First-principles data

Crystal	Space group	System	measured	Functional	Remark	Result
trigonal S3 Se1 Sn1 Zr1	P3m1, #156	-	-	RS-DDH	-	theoretical width of the largest electronic gap close to EF 1.181 eV; theoretical E_gap (HOMO-LUMO) 1.181 eV
YHfCu4	P4/mmm	(110) surface, 9.4 Å film	-	AM05	-	N(E) within ~0.2 eV of EF 0.628 states/eV per atom
orthorhombic Na1 Pd3 Si2	Imm2, #44	neutral silicon-site vacancy (site 2 of 2), 36-atom cell	-	GGA-PBEsol	-	N(E) within ~0.4 eV of EF 0.291 states/eV per atom
Sc5In3N8	Pmmm	neutral N vacancy (site 1 of 4), 32-atom cell, from the pure elements	-	GGA-PBEsol	-	E_form 1.75 eV
(110)-oriented beta-Sr₂GeN₂ surface	-	7.3 Å film	-	HSE06 hybrid DFT	-	theoretical band-gap energy 1.22 eV
Tl2ReCl6	Fm-3m	Zn substituting for Tl, 1 in 8	-	r2SCAN meta-GGA	not the ground state; doubtful	total spin moment ms of the cell 11 μ_B; highest spin moment of any atom 2.004 μ_B
(10-10)-oriented hexagonal Al1 Co3 Zr2 surface	P6₃/mmc, #194	8.7 Å film	-	HSE03	-	theoretical band-gap energy 0.00 eV
trigonal Ni3 Ti1 Zn2	P-3m1, #164	-	-	GGA-PBEsol	-	average volume per atom 11.9 A^3/atom
(11-20)-oriented rhombohedral Al1 Cu2 Ni1 surface	R3m, #160	5.2 Å film	-	GGA-PBEsol	-	E_surf 1.75 J m-2
Cs2TlMnCl6	Fm-3m	(110) surface, 7.5 Å film	-	HSE06 hybrid DFT	-	EA 5.37 eV
Ni1 Pd1 Sn1	-	(010)-cut slab, about 9 Å thick (on the ordered crystal's own axes), with Au for the outermost Pd	-	GGA-PBEsol	-	electron work function 4.67 eV
WAl5	P6322	As substituting for Al (site 3 of 3), 2.5% As	-	HSE06 hybrid DFT	-	N(E) within ~0.4 eV of EF 0.176 states/eV per atom
trigonal Hg3 S5 Se3 Zn5	P3m1, #156	neutral mercury-site vacancy (site 3 of 3), 48-atom cell, from the pure elements	-	r2SCAN meta-GGA	-	E_form 1.20 eV
monoclinic Ge4 O9 Sn1	C2, #5	neutral tin on the germanium site (site 1 of 3), 28-atom cell, from the pure elements	-	AM05	doubtful: it includes the strain energy of another functional's geometry	E_form 0.60 eV
YbVO4	I41/amd	(110) surface, 9.9 Å film	YbVO4 (I41/amd): optical gap = 3.79 eV (at an unstated temperature, by optical absorption, on a single crystal)	GGA-PBEsol	doubtful	theoretical band-gap energy 0.00 eV
(001)-oriented monoclinic Eu1 Ga1 surface	C2/m, #12	5.2 Å film	-	r2SCAN meta-GGA	-	electron work function 2.64 eV